DFT results

PBEsol0 gives neutral indium on the aluminum site (In_{Al}) in ordered In0.5Al0.5Sb in P-4m2 (biaxially strained by +1% in the (001) plane, cell of 32 atoms) a calculated maximum gap around the Fermi energy of 2.031 eV and a calculated HOMO-LUMO gap of 2.031 eV.
PET-MAD-S 1.6 (machine-learned potential) predicts that Cs2HfS3 in P21/m has a bulk elastic modulus of 33 GPa.
LDA gives a lead dopant on a gallium site (Pb_{Ga}) in a sheet of ordered Al0.5Ga0.5Te (20% Pb doping) (remark: doubtful) a M_tot per cell of 0.473 Bohr magnetons and a highest spin magnetic moment among all atomic sites of 0.073 Bohr magnetons.
PBE gives CsKSn4Cl10 in I422 (remark: doubtful: the cell and its end members may not have kept one structure) an energy relative to the composition-weighted average of KSn2Cl5 and CsSn2Cl5 in their I4/mcm forms of 1.587 meV/atom.
PBE predicts that the (11-20) surface of CuInSSe in R3m (thickness t = 4.0 Å) has a VBM depth below vacuum of 5.43 eV.
PBEsol predicts that the (110) surface of Cu2Ni3 in I4/mmm (thickness t = 5.2 Å) has an E_surf of 2.38 J m⁻².
WC gives an indium dopant on a silicon site (In_{Si}) (site 1 of 7) in ordered Sn0.125Si0.875 in P3m1 (sublattice concentration 1/28) a density of states N(E) averaged over approximately EF ± 0.4 eV of 0.119 states/eV per atom.
LDA predicts that the (100) surface of NaN3 in C2/m (17.7 Å film) has an electron affinity χ of 1.80 eV.
PBEsol gives CoCrCu in Imm2 a heat of formation of 0.18 eV atom⁻¹.
PBE+D3(BJ) predicts that MoS2Te2W in Pm has a mean interlayer distance of 6.386 Å.
PBE predicts that C2GePb3 in P3m1 has a density of states N(E) averaged over approximately EF ± 0.4 eV of 0.251 states/eV per atom.
In the lab, W0.5Mo0.5Se2 (monolayer, P63/mmc) shows an optical gap of 1.57 eV (monolayer, 300 K, photoluminescence). PBE0 predicts that neutral molybdenum on the tungsten site (Mo_{W}) in ordered W0.5Mo0.5Se2 in P-6m2 (supercell of 24 atoms) has a calculated maximum gap around the Fermi energy of 2.000 eV and a calculated HOMO-LUMO gap of 2.000 eV.
PBEsol gives the (100) surface of WMoGe2Si2 in C2/m (16.0 Å film) a mean nearest-neighbour (NN) spacing of 2.601 Å, a slab thickness d between the centres of the outermost atoms of 14.81 Å and a closest atom–atom distance of 2.505 Å.
LDA gives CoFe2Ni in P4/mmm (remark: doubtful: it includes the strain energy of another functional's geometry) a heat of formation of 0.03 eV atom⁻¹.
PBEsol gives the (11-20) surface of LiNbS3 in R-3 (thickness t = 9.2 Å) a calculated VBM–CBM gap of 0.80 eV.
r²SCAN gives the (110) surface of CsCl-type LiAg in Pm-3m (4.4 Å film) a density of states N(E) averaged over approximately EF ± 0.2 eV of 0.300 states/eV per atom.
HSE06 gives a 2D form of InSb3Se2Te4 in Pm (1-layer) (remark: doubtful) an electron affinity χ of 4.36 eV.
PET-OMat-S (machine-learned potential) predicts that Ge2N8SiSnZn4 in P1 has a vt (polycrystal) of 3.942 km s⁻¹ and a θD from elastic constants of 570.5 K.
r²SCAN predicts that Co6TaTi in P4/mmm has a density of states N(E) averaged over approximately EF ± 0.4 eV of 0.936 states/eV per atom.
r2SCAN+D3(BJ) predicts that Cl6Cs2GaNa in R-3m has a hole effective mass (harmonic mean over directions) of 2.071 m₀.
r2SCAN+D4 gives P2S2Se in Cm a cell volume per atom of 21.0 A^3/atom.
LDA gives PbSe5Sn4 in I4/mmm a heat of formation of -0.41 eV atom⁻¹.
PBE predicts that the (11-20) surface of Zr2Rh2BiSb in R3m (4.5 Å film) has an E_surf of 1.33 J m⁻².
PBEsol gives a neutral vanadium vacancy defect (Va_{V}) in LiMgO4V in Cmcm (supercell size: 28 atoms, reference: pure elements) a formation enthalpy of 16.13 eV.